DFT results

crystal & space group & system & theory & remark & highest optical phonon frequency at Γ [cm^-1] & experiment \\
\hline
ruthenium metal & - & +3% biaxial strain in the (10-10) plane, other dimensions held & PET-OMAD-S (machine-learned potential) & without LO-TO splitting & 191 & - \\
rock-salt NbC & Fm-3m & - & PBEsol & without LO-TO splitting & 540 & zone-centre TO phonon = 17 THz (zone-centre optical mode, TO and LO not distinguished) \\
wurtzite MgO & P63mc & +1.6% uniaxial strain along [0001] & PBEsol & without LO-TO splitting & 519 & unstrained MgO (rocksalt, Fm-3m): highest zone-centre phonon = 396.5 cm⁻¹ (single crystal, 295 K, infrared reflectance) \\
TiCu & P4/nmm & -1.5% biaxial strain in the (001) plane & PET-MAD-S 1.6 (machine-learned potential) & without LO-TO splitting & 304 & - \\